Simulation summary

Crystal  Space group  System  Functional  Remark  Electron affinity (EA) [eV]  measured
K4ZnP2 (11-20) surface  R-3m  14.1 Å thick  HSE06@PBE  -  2.16  -
SnSiO4 (100) surface  P-421m  8.9 Å thick  PBE+D3  -  5.62  -
Hf3ZrSSe7  Cm  two-dimensional (2D) nanosheet, 1L  HSE06@PBE  -  4.68  -
PbSb2O6-type calcium metaantimonate (11-20) surface  P-31m  8.0 Å thick  r2SCAN+D4  -  5.08  -
In2ClBr  Amm2  two-dimensional (2D) nanosheet, 2-layer-thick film  vdW-DF-cx  doubtful  2.93  -
alpha-quartz germanium oxide (0001) surface  -  11.5 Å thick  PBE  -  4.98  -
LaSi2TaO8 (100) surface  I-4m2  10.3 Å thick  PBE0@PBE  -  2.88  -
strontium monotelluride  -  film with its surfaces parallel to the (110) planes, thickness of about 9 Å, with substitution of the outermost Sr by Zn  PBEsol  -  5.54  -
SnSSe  C2/m  two-dimensional (2D) nanosheet, 1L  LDA  -  5.40  -
Pb4SSe3  P4/mmm  (110) surface, 9.1 Å film  r2SCAN+rVV10  -  3.56  -
molybdenum(IV) selenide  -  neutral Se_{Mo} defect in a sheet, 36-atom host supercell  optB88-vdW  -  4.91  -
AlN  F-43m  (110) surface, 7.8 Å film  LDA  -  3.16  AlN (phase not stated): electron affinity = 1.9 eV (clean surface, approximate)
In3P2Sb (11-20) surface  P3m1  8.7 Å thick  PBE  -  3.99  -
β-gallia (100) surface  C2/m  6.0 Å thick  PBE  -  4.82  electron affinity = 4 eV (single crystal, (100) face, photoemission spectroscopy)
CsRbLu2Se4 (010) surface  C2/m  4.2 Å thick  PBE  -  2.44  -
GaTe  -  sheet  PBE  -  3.87  -
ScInN2 (110) surface  P4/mmm  9.1 Å thick  PBEsol  -  3.76  -
YIn2N3 (010) surface  Immm  7.2 Å thick  PBEsol  -  3.73  -
magnesium germanium nitride (11-20) surface  R3m  9.6 Å thick  r²SCAN  -  3.98  -
GaAlO3 (11-20) surface  R3c  7.3 Å thick  PBE+D3(BJ)  -  4.72  -
Al2TeSe  R3m  sheet, 2 layers  HSE06@PBE  doubtful  3.79  -
strontium cerium oxide (11-20) surface  P3m1  3.9 Å thick  PBE  -  2.56  -
zinc-blende CdS  F-43m  (110) surface, 8.3 Å film  HSE06  -  3.89  CdS (P63mc): electron affinity = 4.6 eV
hafnium zirconate (110) surface  I41/a  5.4 Å thick  HSE06@PBE  -  1.66  -
InAl2Sb3  Imm2  (010) surface, 6.7 Å film  PBE  -  4.72  -
Sn2AsI (11-20) surface  R-3m  4.2 Å thick  LDA  -  3.90  -
ScIn2AlN4 (010) surface  Cm  5.1 Å thick  PBEsol  -  3.91  -
InGaBAs3 (11-20) surface  P3m1  7.9 Å thick  LDA  -  4.28  -
rock-salt silver monochloride (001) surface  Fm-3m  10.9 Å thick  HSE03  -  3.91  AgCl (Fm-3m): electron affinity = 3 eV
CuYOS  R3m  (11-20) surface, 11.4 Å film  WC  -  2.47  -
silicon(IV) oxide (010) surface  Cc  4.4 Å thick  LDA  -  2.80  SiO2 (amorphous): electron affinity = 0.9 eV (298 K)
Al3NPAs (11-20) surface  P3m1  3.7 Å thick  HSEsol  -  3.64  -